First-principles data

1. Zr₆Pd₁₆Si₇ [No. 160], C interstitial (Cᵢ): DFT-r2SCAN C–host binding energy for a single guest atom 1.72 eV, effective volume of one added carbon atom -2.4 Å³, change in total magnetization of the cell upon insertion of one C atom 0.00 Bohr magnetons
2. Cs₄Li₃TaAs₄ [No. 121]: DFT-HSE06 calculated smallest valence-to-conduction band separation at the same k-point 2.25 eV
3. ScRhTe (11-23) [No. 186]: DFT-r2SCAN (remark: may be polar) surface energy σ 1.15 J/m^2
4. TlTaO₄ [No. 13]: DFT-r2SCAN mean atomic volume 12.8 Å3/atom
5. InNb₃O₈ [No. 63]: DFT-r2SCAN calculated smallest valence-to-conduction band separation at the same k-point 2.10 eV, calculated Eg (with SOC) 1.80 eV
6. Li₂GaRhTi₂O₈ [No. 96]: DFT-r2SCAN ρ 4.70 g/cc, signed distance to the hull of all other phases (positive above) 19 meV per atom, cohesive energy per atom 5.58 eV atom⁻¹
7. Lu2Si2O7 [C2/m]: DFT-HSE06 calculated bandgap energy 6.52 eV; vs expt.: optical gap 7.15 eV (10 K, exciton peak in synchrotron VUV luminescence excitation)
8. OsTe₁₅O₄₈ [No. 148]: DFT-r2SCAN (remark: the magnetic order is undecided) net magnetic moment μ 0.03 μ_B/atom
9. KMgP [No. 129]: the study of doping limits (r²SCAN, against HSE06's band edges) p-type dopability limit above the valence band edge -0.28 eV, depth of the n-type pinning level below the bottom of the conduction band 0.03 eV, higher of the two doping limits, each measured into the gap from its band edge 0.03 eV
10. Pb16HgZr15O48 [P1], (011) surface: DFT-r2SCAN (remark: perhaps lowered by a distortion) surface energy σ 0.85 J/m^2
11. ScNi₃Cu₂ (11-23) [No. 160], spin polarisation off: DFT-r2SCAN surface energy σ 2.06 J/m^2
12. YPtPb [No. 216]: DFT-PBEsol net magnetic moment μ 0.00 μ_B/atom